Computed values

Q: What does r²SCAN give for monoclinic Li5NiO4 (C2/m)?
A: The volume is 8 Å³ per atom.

When ZnV2O6 (C2) is measured, the volume is 11.07 Å³/atom (diffraction).
Q: What does r²SCAN+U give for tetragonal ZnV2O6 (I41/amd)?
A: The volume is 23 Å³ per atom.

Task: estimate the r²SCAN result for monoclinic CsAg2AuTe2 (C2/m).
Answer: volume 34 Å³ per atom

Task: estimate the r²SCAN result for monoclinic CsNaCuS3 (C2).
Answer: volume 31 Å³ per atom

Q: What does r²SCAN+rVV10 give for trigonal CaAgUCl6 (P-3)?
A: The volume is 23 Å³ per atom.

Q: What does GGA-PBEsol give for trigonal CaRh2As2 (P3221)?
A: The volume is 19 Å³ per atom.

Task: estimate the GGA-PBE result for cubic LiCaPtSb (F-43m).
Answer: volume 20 Å³ per atom

Q: What does r²SCAN give for Zr2TiGeO8 (I-42m)?
A: The volume is 10 Å³ per atom.

Q: What does r²SCAN+rVV10 give for LuBiSe3 (R3m)?
A: The volume is 28 Å³ per atom.

Task: estimate the GGA-PBE result for half-Heusler NbCoSb.
Answer: volume 18 Å³ per atom

Experiment gives Rb2SnCl6 (Fm-3m) a volume of 28.94 Å³/atom (diffraction).
Q: What does HSEsol give for vacancy-ordered double perovskite Rb2SnCl6 (Fm-3m)?
A: The volume is 29 Å³ per atom.

In the lab, Na2SeO4 (Fddd) shows a volume of 13.94 Å³/atom (diffraction).
Q: What does GGA-PBE give for orthorhombic Na2SeO4 (Fddd)?
A: The volume is 15 Å³ per atom.

Task: estimate the r²SCAN+rVV10 result for NbVO4 (Pnc2).
Answer: volume 11 Å³ per atom

Task: estimate the r²SCAN result for rhombohedral BaSi(BO3)2 (R-3).
Answer: volume 11 Å³ per atom

Task: estimate the r²SCAN+rVV10 result for inverse spinel CuFe2O4 (Imma).
Answer: volume 10 Å³ per atom

Q: What does r²SCAN+U give for triclinic Fe2GeO5 (P1)?
A: The volume is 10 Å³ per atom.